Simulation summary

CoNi3Pt2 [C2/m]; DFT-r2SCAN; largest atomic moment 2.07 μB; magnetisation 0.78 T; size of the spin polarisation at Fermi level 64 %; lead of parallel spins over the best other order 31 meV per magnetic atom
HfMoTe4 [Pmn2_1]; r²SCAN+D4; largest atomic moment 1.74 μB; magnetisation 0.00 T; size of the spin polarisation at Fermi level 0.00 %; lead of parallel spins over the best other order -51.2 meV per magnetic atom
SrMn4(PO4)6 [R-3]; r²SCAN+U; largest atomic moment 2.63 μB
ZrRu2 [Fd-3m]; DFT-r2SCAN (remark: the magnetic order is undecided); largest atomic moment 0.28 μB; magnetisation 0.00 T; size of the spin polarisation at Fermi level 0.00 %; lead of parallel spins over the best other order -0.9 meV per magnetic atom
FeGaAlSe4 [I-4]; DFT-r2SCAN; largest atomic moment 3.32 μB; magnetisation 0.00 T; lead of parallel spins over the best other order -17 meV per magnetic atom
GdPaO4 [R-3m]; DFT-r2SCAN; largest atomic moment 6.89 μB; magnetisation 0.00 T; lead of parallel spins over the best other order -1.1 meV per magnetic atom
KSc3Zr2S6 [R-3m]; DFT-r2SCAN; largest atomic moment 0.23 μB; magnetisation 0.00 T; size of the spin polarisation at Fermi level 0.00 %; lead of parallel spins over the best other order -5 meV per magnetic atom
Na3Dy4Cu24PdO32 [Cm]; r²SCAN+U (remark: 4f moments left out); largest atomic moment 0.61 μB; magnetisation 0.02 T; lead of parallel spins over the best other order -59 meV per magnetic atom
FeIrO4 [Cmmm]; DFT-r2SCAN; largest atomic moment 3.72 μB; magnetisation 0.58 T; size of the spin polarisation at Fermi level 29 %; lead of parallel spins over the best other order 5 meV per magnetic atom
Tl4Ru4O13 [F-43m]; DFT-r2SCAN; largest atomic moment 0.97 μB; magnetisation 0.00 T; size of the spin polarisation at Fermi level 0.00 %; lead of parallel spins over the best other order -11 meV per magnetic atom
CuIr18O40 [Pmm2]; DFT-r2SCAN (remark: the magnetic order is undecided); largest atomic moment 0.67 μB; magnetisation 0.03 T; size of the spin polarisation at Fermi level 4 %; lead of parallel spins over the best other order 3 meV per magnetic atom
Cu13O7 [P-1]; r²SCAN+U (remark: the magnetic order is undecided); largest atomic moment 0.41 μB; magnetisation 0.05 T; size of the spin polarisation at Fermi level 100 %; lead of parallel spins over the best other order -1 meV per magnetic atom
Fe3Ni5Si [P4/mmm]; DFT-r2SCAN; largest atomic moment 3.07 μB; magnetisation 1.19 T; size of the spin polarisation at Fermi level 39 %; lead of parallel spins over the best other order 5 meV per magnetic atom
manganese(II) phosphate (Mn3(PO4)2) [P2_1/c]; r²SCAN+U (remark: the magnetic order is undecided); largest atomic moment 4.25 μB; magnetisation 0.37 T; lead of parallel spins over the best other order -10 meV per magnetic atom
SrCrF4 [I4/mcm]; r²SCAN+rVV10 (remark: the magnetic order is undecided); largest atomic moment 3.03 μB; magnetisation 0.54 T; lead of parallel spins over the best other order 0.0 meV per magnetic atom
Li3Co3TaO7 [R3]; DFT-HSE06; largest atomic moment 2.58 μB; magnetisation 0.00 T; lead of parallel spins over the best other order -17 meV per magnetic atom
NiNb3F18 [R32]; r²SCAN+rVV10 (remark: the magnetic order is undecided); largest atomic moment 2.19 μB; magnetisation 0.12 T; lead of parallel spins over the best other order -1 meV per magnetic atom
Ba6Mg2MnHfMo2O18 [Immm]; r²SCAN+U; largest atomic moment 2.63 μB; magnetisation 0.00 T; lead of parallel spins over the best other order -3 meV per magnetic atom
LaFe2O5 [Pbam]; r²SCAN+U (remark: the magnetic order is undecided); largest atomic moment 3.81 μB; magnetisation 0.06 T; size of the spin polarisation at Fermi level 47 %; lead of parallel spins over the best other order -98.3 meV per magnetic atom
VCoSn4 [P4/nbm]; DFT-r2SCAN; largest atomic moment 2.25 μB; magnetisation 0.36 T; size of the spin polarisation at Fermi level 18 %; lead of parallel spins over the best other order 19 meV per magnetic atom
Hf3NbFe4Sn4 [P-43m]; DFT-r2SCAN; largest atomic moment 2.06 μB; magnetisation 0.35 T; size of the spin polarisation at Fermi level 82 %; lead of parallel spins over the best other order 33 meV per magnetic atom
KBa15Fe8S32 [Cm]; r²SCAN+rVV10; largest atomic moment 3.17 μB; magnetisation 0.00 T; size of the spin polarisation at Fermi level 4 %; lead of parallel spins over the best other order -28 meV per magnetic atom
Co3Zn2 [P4_12_12]; DFT-r2SCAN; largest atomic moment 1.84 μB; magnetisation 0.97 T; size of the spin polarisation at Fermi level 27 %; lead of parallel spins over the best other order 117 meV per magnetic atom
Heusler Co2FeSn [Fm-3m]; DFT-r2SCAN; largest atomic moment 3.19 μB; magnetisation 1.32 T; size of the spin polarisation at Fermi level 100 %; lead of parallel spins over the best other order 153 meV per magnetic atom [measured: Co2FeSn (Fm-3m): saturation moment per atom 1.295 μB (film, 5 K, magnetometry)]